DFT-PBE predicts that FePt intermetallic (space group Pm-3m, no. 221) (remark: not the ground state) has a volume of 14.3 Å3/atom. Experimentally, FePt (P4/mmm) has a volume of 13.70 Å³/atom (diffraction).

DFT (LDA) predicts that TiMoS<sub>3</sub>Se (space group P3m1, no. 156) has a volume of 17.9 Å3/atom.

CHGNet 0.3.0+D3(BJ) (machine-learned potential) gives In<sub>3</sub>NAs<sub>2</sub> (space group I-4m2, no. 119) (remark: doubtful: it relaxed to a cell whose proportions differ from the given one's by over 8%) a volume of 23.4 Å3/atom.

MACE-MPA-0 (machine-learned potential) predicts that zirconium titanium oxide (ZrTi<sub>3</sub>O<sub>8</sub>) (space group P2, no. 3) (under 5 GPa pressure) has a volume of 10.8 Å3/atom.